crystal	symmetry	system	method	remark	result	observed
trigonal K3I2Br	P-3m1, #164	-	HSE06	-	calculated direct band gap 4.86 eV; calculated band-gap energy (incl. SOC) 4.52 eV	-
orthorhombic K3NO4	Pnma, #62	-	HSE06	-	calculated direct band gap 5.41 eV; crystallographic density D_x 2.60 g/cc; decomposition energy (negative if stable) -57 meV/atom	-
tetragonal Zn2GeSiP4	I-4, #82	-	HSE06	-	calculated direct band gap 2.08 eV; calculated band-gap energy (incl. SOC) 1.87 eV	-
hexagonal Ca3Ge4 (calcium germanide)	P63/m, #176	-	r2SCAN	-	calculated direct band gap 0.53 eV	-
monoclinic HgCd2Te2Se	Cm, #8	-	HSE06	-	calculated direct band gap 0.88 eV; calculated band-gap energy (incl. SOC) 0.66 eV	-
monoclinic KLaSiSe4	P21, #4	-	HSE06	-	calculated direct band gap 3.13 eV; calculated band-gap energy (incl. SOC) 2.93 eV	-
rhombohedral SrPH	R3m, #160	-	HSE06	-	calculated direct band gap 2.54 eV; calculated band-gap energy (incl. SOC) 1.51 eV; crystallographic density D_x 3.17 g/cc; decomposition energy (negative if stable) -55 meV/atom	-
InAl2N3	Cmc21	-	HSE06	-	calculated direct band gap 3.55 eV; calculated band-gap energy (incl. SOC) 3.55 eV; crystallographic density D_x 4.94 g/cc; decomposition energy (negative if stable) 34 meV/atom	-
orthorhombic LiIn(CN2)2	Pbcn, #60	-	HSE06	-	calculated direct band gap 4.33 eV; calculated band-gap energy (incl. SOC) 4.30 eV; crystallographic density D_x 3.50 g/cc; decomposition energy (negative if stable) 45 meV/atom	-
InSbS	C2/m	-	r2SCAN+rVV10	-	calculated direct band gap 1.55 eV	-
AlSiCN	P3m1	no spin	HSE06	-	calculated direct band gap 0.55 eV; crystallographic density D_x 3.22 g/cc	-
monoclinic SnIrSe (tin iridium selenide)	P21/c, #14	-	HSE06	-	calculated direct band gap 1.27 eV; calculated band-gap energy (incl. SOC) 0.74 eV	-
tetragonal Mg5SeS4	I4/mmm, #139	-	HSE06	-	calculated direct band gap 3.68 eV	-
InGa2AlO6	Cm	-	HSE06	-	calculated direct band gap 4.18 eV; calculated band-gap energy (incl. SOC) 4.08 eV	-
orthorhombic BaMg2O3 (barium magnesium oxide)	Cmc21, #36	-	HSE06	-	calculated direct band gap 5.14 eV; crystallographic density D_x 4.30 g/cc; decomposition energy (negative if stable) 76 meV/atom	-
SrGaO(BO3)	Pnma	-	HSE06	-	calculated direct band gap 5.55 eV; calculated band-gap energy (incl. SOC) 5.44 eV; crystallographic density D_x 4.74 g/cc; decomposition energy (negative if stable) 54 meV/atom	-
cubic Er3Cu3Sb4 (erbium copper antimonide)	I-43d, #220	-	HSE06	4f levels left out	calculated direct band gap 0.73 eV; calculated band-gap energy (incl. SOC) 0.55 eV	-
orthorhombic MgAl2SnN4 (magnesium aluminum tin nitride)	Pmn21, #31	-	HSE06	-	calculated direct band gap 3.61 eV; calculated band-gap energy (incl. SOC) 3.60 eV	-
rhombohedral AgCrSe2 (silver chromium selenide)	R3m, #160	-	HSE06	-	calculated direct band gap 1.93 eV	AgCrSe2 (R3m): smallest direct gap = 0.84 eV (film, 100 nm, optical absorption edge)
rhombohedral Zn3Al2SeS5	R3, #146	-	HSE06	-	calculated direct band gap 3.48 eV; calculated band-gap energy (incl. SOC) 3.41 eV	-
Ruddlesden-Popper Ba2SnO4	-	-	HSE06	-	calculated direct band gap 4.81 eV; crystallographic density D_x 6.64 g/cc; decomposition energy (negative if stable) -31 meV/atom	Ba2SnO4 (I4/mmm): density = 6.4 g/cm³ (nanostructure, experimental, nanocrystalline powder, hydrostatic in toluene)
Mg2GaCr3S8	R-3m	-	HSE06	-	calculated direct band gap 2.37 eV	-
orthorhombic LiWO2(PO4)	Pna21, #33	-	HSE06	-	calculated direct band gap 4.91 eV	-
VF3	R-3c	-	HSE06	-	calculated direct band gap 2.82 eV	-
monoclinic Sm2Si2O7	P21/c, #14	-	HSE06	4f levels left out	calculated direct band gap 6.50 eV	-
monoclinic Ho2MgTiO6 (holmium magnesium titanium oxide)	P21/c, #14	-	HSE06	4f levels left out	calculated direct band gap 5.23 eV; calculated band-gap energy (incl. SOC) 5.05 eV	-
tetragonal CuHg2BSe4	I-4, #82	-	HSE06	-	calculated direct band gap 0.75 eV; calculated band-gap energy (incl. SOC) 0.66 eV	-
orthorhombic La11YIn8Ga12O48	F222, #22	-	r2SCANh	-	calculated direct band gap 4.39 eV; crystallographic density D_x 6.40 g/cc; decomposition energy (negative if stable) 1 meV/atom	-
BaErAuTe3	Cmcm	-	HSE06	4f levels left out	calculated direct band gap 1.45 eV	-
Rb3SnO3(NH2)	P-1	-	HSE06	-	calculated direct band gap 4.09 eV	-
rhombohedral Sn4GeTe4Se	R3m, #160	-	HSE06+D3	-	calculated direct band gap 0.34 eV; calculated band-gap energy (incl. SOC) 0.10 eV; crystallographic density D_x 6.54 g/cc; decomposition energy (negative if stable) 22 meV/atom	-
scheelite-type CaWO4	-	-	HSE06	-	calculated direct band gap 5.69 eV; calculated band-gap energy (incl. SOC) 5.65 eV	-